We ran r2SCAN+rVV10 on polar orthorhombic (Pca2_1) ZrO₂, Al on 12.5% of cation sites, Si on 6.25% of cation sites, compensating O vacancies on 3.12% of O sites (fully relaxed Zr₂₆Al₄Si₂O₆₂ supercell, one special quasi-random structure) (remark: not checked against measurements; the polar phase is strongly distorted) and found that its unit-cell parameter a is 5.263 Å, its b-axis lattice parameter is 5.004 Å and its cell length c is 5.027 Å. We ran r²SCAN on cubic zinc-blende AlN with 8.33% of the cations substituted by Ca and 4.17% by Ta (fully relaxed Al₄₂Ca₄Ta₂N₄₈ supercell, one special quasi-random structure) (remark: not checked against measurements) and found that its unit-cell parameter a is 4.462 Å. We ran r²SCAN on the polar Pca2₁ phase of HfO₂ with 6.25 cat.% Sn ((111) thin film under +2% biaxial strain, one quasirandom Hf₃₀Sn₂O₆₄ supercell) (remark: not checked against measurements) and found that its unit-cell parameter a is 5.320 Å, its b-axis lattice parameter is 5.064 Å and its cell length c is 5.091 Å. We ran HSE06 on wurtzite ZnO with Na on 4.17% of the cation sites and Y on 4.17% of the cation sites (stress-free, one quasi-random Zn44Na2Y2O48 cell) (remark: not checked against measurements) and found that its unit-cell parameter a is 3.289 Å and its cell length c is 5.230 Å. When indium-doped wurtzite Al₀.₇₅Sc₀.₂₅N (16.7% of cation sites) (fully relaxed Al₂₈Sc₁₂In₈N₄₈ supercell, one special quasi-random structure) is calculated with HSE06 (remark: not checked against measurements), the unit-cell parameter a is 3.283 Å and the cell length c is 5.152 Å. We ran r²SCAN on wurtzite-phase ZnO in which selenium occupies 8.33% of the anion positions (Zn₄₈O₄₄Se₄ cell at its equilibrium lattice parameters) (remark: not checked against measurements) and found that its unit-cell parameter a is 3.294 Å and its cell length c is 5.313 Å. When Er-doped polar orthorhombic ZrO₂ (Pca2₁) with Er on 6.25% of cation sites and charge-compensating vacancies on 1.56% of O sites ((111) thin film under 0% biaxial strain, one quasirandom Zr₃₀Er₂O₆₃ supercell) is calculated with LDA (remark: not checked against measurements), the unit-cell parameter a is 5.215 Å, the b-axis lattice parameter is 5.031 Å and the cell length c is 5.064 Å. When NiAl [Pm3̄m, no. 221] (with an isotropic external pressure maintained at 8 GPa) is calculated with r²SCAN, the a-axis lattice constant is 2.821 Å. When NiAl (CsCl type, Pm-3m) at ambient pressure is measured, a = 2.88 Å (298 K). When Sr-doped polar orthorhombic ZrO₂ (Pca2₁) with Sr on 3.12% of cation sites and charge-compensating vacancies on 1.56% of O sites ((001) thin film under +3% biaxial strain, one quasirandom Zr₃₁SrO₆₃ supercell) is calculated with PBEsol (remark: not checked against measurements), the unit-cell parameter a is 5.425 Å, the b-axis lattice parameter is 5.207 Å and the cell length c is 5.009 Å. When cubic zinc-blende GaN with 25% of the cations substituted by Ca and 25% by Zr (fully relaxed Ga₂₄Ca₁₂Zr₁₂N₄₈ supercell, one special quasi-random structure) is calculated with PBEsol (remark: not checked against measurements), the unit-cell parameter a is 4.796 Å. When wurtzite GaN co-doped with Ca (25% of cation sites) and Sn (25% of cation sites) (fully relaxed Ga₂₄Ca₁₂Sn₁₂N₄₈ supercell, one special quasi-random structure) is calculated with PBEsol (remark: not checked against measurements), the unit-cell parameter a is 3.416 Å and the cell length c is 5.423 Å. When LiYGa₄ [P6̄m2, no. 187] is calculated with r²SCAN, the a-axis lattice constant is 4.297 Å and the cell length c is 6.910 Å. Experiment gives it a = 4.317, c = 6.872 Å (diffraction).